Q: What does MACE-MPA-0+D3(BJ) (machine-learned potential) give for MoSSe in P6_3mc?
A: The cell volume per atom is 18.8 Å³/atom.

Q: What does DFT-PBE give for InAl2PAs2 in Imm2?
A: The calculated smallest direct gap is 1.295 eV.

Task: estimate the DFT-PBEsol result for Na2In2GeS6 in Cc (uniaxial strain ε = -0.8% along [001]).
Answer: calculated E_gap 2.21 eV
Experimentally, unstrained Na2In2GeS6 (Cc) has a band gap of 3.17 eV (powder, 298 K, UV-vis diffuse reflectance).

Task: estimate the DFT-PBEsol result for rhombohedral AlF3 ((0001)-plane biaxial strain: +1%).
Answer: a-axis length 5.029 Å, lattice constant c 12.49 Å, theoretical density 3.058 g/cc, average nearest-neighbor distance 1.811 Å, smallest first-neighbour distance of aluminum 1.811 Å and maximum first-shell bond length around aluminum 1.811 Å
Experimentally, unstrained AlF3 (D0_14, R-3c) has a = 4.92, c = 12.48 Å. Experimentally, unstrained AlF3 (trigonal, R-3c) has a density of 3.1 g/cm³.

Q: What does SevenNet-l3i5 (machine-learned potential) give for SnGeSeTe in Amm2 (-2.25% biaxial strain in (001), no Poisson relaxation)?
A: The strain energy per atom is 11.92 meV atom⁻¹ and the average in-plane stress (tensile positive) is -3.155 GPa.

Q: What does PBE+D3(BJ) give for Au2Ga2S3Se in P3m1?
A: The cell volume per atom is 21.6 Å³/atom.

Q: What does HSE06@PBE give for CO2 in P3_121?
A: The calculated E_gap is 8.56 eV.

Task: estimate the PET-MAD-S 1.6 (machine-learned potential) result for PtPdSi2 in Pmn2_1 (uniaxial strain ε = +1.6% along [100]).
Answer: cell volume per atom 15.0 Å³/atom

Q: What does rev-vdW-DF2 give for HfReS2Se2 in P-6m2 (+2.4% biaxial strain in the (0001) plane)?
A: The density of electronic states g(E) within roughly 0.2 eV on either side of the Fermi level is 0.396 states/eV per atom, the strain energy per atom is 15.78 meV atom⁻¹ and the average in-plane stress (tensile positive) is 4.924 GPa.

Task: estimate the DFT-PBEsol result for WReO6 in P4/mmm.
Answer: density of electronic states g(E) within roughly 0.2 eV on either side of the Fermi level 0.163 states/eV per atom

Task: estimate the PET-MAD-S 1.6+D3(BJ) (machine-learned potential) result for Mg4SiGe in P4/mmm (uniaxial strain ε = -1.5% along [100]).
Answer: strain energy per atom 1.801 meV atom⁻¹ and uniaxial stress (tension positive) -1.815 GPa

Q: What does DFT-PBEsol give for Ga2B3As5 in R3m (remark: doubtful: the gap is so narrow that the bands may be crossed or inverted)?
A: The calculated E_gap is 0.08 eV.

Task: estimate the Stillinger-Weber (force field) result for Zn3Hg3Se2Te4 in P3m1.
Answer: C44 16.04 GPa, Poisson's ratio (Voigt–Reuss–Hill average) 0.351, longitudinal sound speed in the polycrystalline material 3.154 km s⁻¹, shear sound speed (polycrystalline) 1.512 km s⁻¹ and Debye temperature (elastic) 165.4 K

Task: estimate the DFT-PBEsol result for CsCuCl3 in P6_3/mmc.
Answer: formation energy per atom -1.16 eV/atom

Q: What does DFT-PBEsol give for a two-dimensional crystal of In2SbBr?
A: The average nearest-neighbor distance is 2.914 Å, the thickness excluding van der Waals radii is 3.818 Å, the a-axis length is 4.915 Å and the average Br-site bond length (4 nearest neighbors) is 2.963 Å.

Task: estimate the PET-MAD-S 1.6 (machine-learned potential) result for VSiC2 in P3m1 (remark: without LO-TO splitting).
Answer: highest phonon wavenumber at q = 0 (without LO–TO splitting) 822 1/cm

Q: What does DFT-PBE give for CdGeS2 in I4/mcm ((001)-plane biaxial strain: +1.2%)?
A: The DOS at the Fermi level is 0.362 states/eV per atom.

Task: estimate the DFT-PBE result for Ti5Al2C3 in R-3m (-2% biaxial strain in the (0001) plane).
Answer: density of electronic states g(E) within roughly 0.2 eV on either side of the Fermi level 0.352 states/eV per atom, strain energy per atom 12.89 meV atom⁻¹ and average in-plane stress (tensile positive) -7.943 GPa

Task: estimate the DFT (r2SCAN) result for Mo2SSeTe2 in P-6m2 (P-6m2 order with 0% unlike pairs) (remark: doubtful: it includes the strain energy of another functional's geometry).
Answer: energy relative to the ordered P3m1 structure 2.513 meV atom⁻¹

Q: What does r2SCAN+rVV10 give for HfWSi4 in Cmmm?
A: The density of electronic states g(E) within roughly 0.2 eV on either side of the Fermi level is 0.301 states/eV per atom.

Task: estimate the DFT-PBEsol result for Hg2PBr in R3m.
Answer: density of electronic states g(E) within roughly 0.2 eV on either side of the Fermi level 0.134 states/eV per atom

Task: estimate the LAK result for PdPtSn8 in C222 (uniaxial strain ε = +3% along [100]).
Answer: uniaxial stress (tension positive) 2.652 GPa

Task: estimate the r2SCAN+rVV10 result for InAlP2 in R3m (+2.4% uniaxial strain along [11-20], other dimensions held).
Answer: calculated smallest direct gap 1.767 eV
Experimentally, In0.5Al0.5P (zincblende random alloy, F-43m) has a smallest direct gap of 2.6 eV (film, low-temperature optical absorption).

Q: What does DFT-PBE give for ScAu2MnO4 in P-3m1?
A: The formation energy per atom is -1.63 eV/atom.